DFT results

formula, space group, experiment, method, theoretical band gap [eV]
rhombohedral NaVO₃, No. 161, "NaVO3 (C2/c): band gap = 3.1 eV (powder, 295 K, diffuse reflectance)", r2SCAN meta-GGA, 2.43
orthorhombic YBiSe₃, No. 62, -, HSE06 hybrid DFT, 1.79
KAlICl3, Pna21, -, r2SCAN meta-GGA, 4.94
orthorhombic AgHgF₈, No. 44, -, GGA-PBE, 0.00
triclinic MgV₂F₆, No. 1, -, r2SCAN+U, 2.57
LiAsO3, R3c, -, r2SCANh, 3.32
BaAu2SiS4, C2221, -, HSEsol, 1.69
tetragonal BaMn₄As₃, No. 123, -, r2SCAN meta-GGA, 0.00
orthorhombic RbF, No. 38, "RbF (rock salt, Fm-3m): band gap = 10.3 eV (mostly low-temperature values)", r2SCAN+rVV10, 6.61
MnS2, P-3m1, MnS2 (Pa-3): band gap = 2.0 eV (approximate value quoted from Zhou et al.), HSE06 hybrid DFT, 0.23
SnS, Cmc21, "SnS (orthorhombic (GeS-type, Pnma)): band gap = 1.16 eV (single crystal, 20 K, x-polarised optical absorption)", GW (G0W0 from r2SCAN), 1.52
rhombohedral Ag₂MnO₂, No. 166, -, HSE06 hybrid DFT, 0.00
InTaOBr4, C2, -, HSE06+D3, 1.43
ZnB2C2, Pnnm, -, HSE06 hybrid DFT, 1.40
RaPtI6, C2/c, -, HSE06 hybrid DFT, 1.30
monoclinic Eu₈Cl₁₅F, No. 11, -, r2SCAN+rVV10, 1.02
orthorhombic MnSb₂S₄, No. 72, "MnSb2S4 (phase not stated): band gap = 1.0 eV (600 to 750 K, thermal gap, electrical conductivity)", r2SCAN+rVV10, 1.55
1T-LiTiS₂, -, -, HSE06 hybrid DFT, 1.42
tetragonal ordered Mg₀.₂₅Zn₀.₇₅Te, No. 115, "Mg0.25Zn0.75Te (alloy, F-43m): band gap = 2.4 eV (UV-vis-NIR transmittance)", r2SCAN meta-GGA, 1.97
cubic LiI, No. 216, "LiI (NaCl structure, Fm-3m): band gap = 6.1 eV", HSE06 hybrid DFT, 5.08
monoclinic KLiSi₂O₅, No. 8, -, HSE06 hybrid DFT, 5.92
rhombohedral TlGeTe₃, No. 148, -, HSE06 hybrid DFT, 0.14
monoclinic PdBrCl, No. 14, -, HSE06 hybrid DFT, 2.35
hexagonal BaTiS₃, No. 186, "BaTiS3 (hexagonal, P63cm): band gap = 0.3 eV (approximate value)", HSEsol, 0.58